LDA run on Ti5Sb (Cmmm), (100)-oriented surface, 12.0 Å thick layer finished: work function = 3.90 eV
PBEsol run on Ti4CoBi2 (I4/mcm) finished: lattice constant a = 10.44 Å, lattice constant c = 4.807 Å, density = 8.481 g/cm³, mean distance to the nearest neighbour = 2.594 Å, shortest distance between two atoms = 2.403 Å [experimental value: a = 10.506 Å (X-ray diffraction)]
PBEsol run on perovskite SmRhO3, (100)-oriented surface, 8.6 Å thick layer finished: work function = 4.53 eV
HSE06 run on Ti2ZnO (Cmcm), (001)-oriented surface, 4.1 Å thick layer (remark: doubtful: it includes the strain energy of another functional's geometry) finished: surface energy = 1.28 J/m²